DFT results

Stillinger-Weber (force field) gives Hg4ZnSSe4 (space group #160) a volume of 26 Å³/atom. PET-OMat-S (machine-learned potential) gives TaNiP (tantalum nickel phosphide) (space group #194) a shear modulus (Hill average) of 108.7 GPa, a Young's modulus (Hill average) of 282.1 GPa, an elastic constant C11 of 392.2 GPa, an elastic constant C12 of 203.8 GPa, an elastic constant C13 of 147.0 GPa and an elastic constant C33 of 329.9 GPa. Measurements on ScNiSn (Pnma) find a volume of 18.03 Å³/atom (diffraction). r²SCAN predicts that ScNiSn intermetallic (space group #216) has a volume of 19 Å³/atom. PBEsol predicts that ZrHf2B6 (space group P6/mmm) has an elastic constant C33 of 471.5 GPa, an elastic constant C44 of 275.2 GPa, a Poisson's ratio (Hill average) of 0.134, a longitudinal speed of sound in a polycrystal of 7.889 km/s, a transverse speed of sound in a polycrystal of 5.130 km/s and an elastic Debye temperature of 781.4 K. PBEsol+SOC predicts that MgHfPtZn intermetallic (space group #216) (pressurized to 10 GPa) has a lowest optical phonon at the zone centre (negative if imaginary) of 117.0 cm⁻¹. HISS predicts that SrAg2Ga intermetallic (space group #166) has a transverse speed of sound in a polycrystal of 1.877 km/s and an elastic Debye temperature of 212.7 K. HSE06 gives K2PdO3 (potassium palladium oxide) (space group #12) an energy of formation of -0.8 eV/atom. PBEsol predicts that MoCu2Al (space group P63/mmc) has an energy of formation of 0.2 eV/atom. PBEsol+SOC gives Ti2GaN (space group P63/mmc) a density of states within about 0.2 eV of the Fermi level of 0.418 states/eV per atom. PBEsol predicts that RuGa2 intermetallic (space group #70) (pressurized to 4.5 GPa) has a volume of 14 Å³/atom. PBEsol predicts that W3CrSi2C6 (space group #156) has a lowest optical phonon at the zone centre (negative if imaginary) of 37.70 cm⁻¹. As measured, CsBr (Pm-3m) has a band gap of 7.3 eV. QSGW gives rocksalt cesium bromide a calculated smallest direct gap of 7.696 eV. MACE-MPA-0 (machine-learned potential) predicts that ordered RhIn0.2Al0.8 (space group #123) has a volume of 14 Å³/atom. BLYP gives Ba3Zr2SnO9 (space group P-3m1) a mean electron mass of 0.82 m_e. PET-OMat-S (machine-learned potential) predicts that Rh2PdZn3 (space group P4/mmm) has a lowest optical phonon at the zone centre (negative if imaginary) of 98.48 cm⁻¹. LDA+SOC gives TaMoVCrC2 (space group #99) (uniaxial strain ∥ [110]: +2%, transverse dimensions constant) a density of states within about 0.2 eV of the Fermi level of 0.555 states/eV per atom. PBEsol predicts that TaRe (space group Pm-3m) has an energy of formation of -0.4 eV/atom. MS-B86bl gives L21 MnFe2Ga (remark: not the ground state) a calculated band gap of 0.0 eV. LDA gives Sc4InC2S (space group #187) a calculated band gap of 0.0 eV. rSCAN predicts that Sc3Pt2 (space group P-3m1) has an energy of formation of -1.2 eV/atom. PBEsol predicts that Cs2MoF5 (cesium molybdenum fluoride) (space group #123) (remark: not the ground state; without LO-TO splitting) has a top optical phonon of 501 cm-1. HSE06 gives KZnP (space group P63/mmc) (on the lattice of RbZnP) a mean distance to the nearest neighbour of 2.787 Å and a mean distance from the K site to its 12 nearest neighbours of 3.613 Å. LDA gives Ag2CuAl3 (space group P-3m1) (on the lattice of Pd2CuAl3) a density of states within about 0.2 eV of the Fermi level of 0.314 states/eV per atom. r2SCAN+rVV10 gives Mg3Zn3S2Te4 (space group #1) a mean electron mass of 0.19 m_e.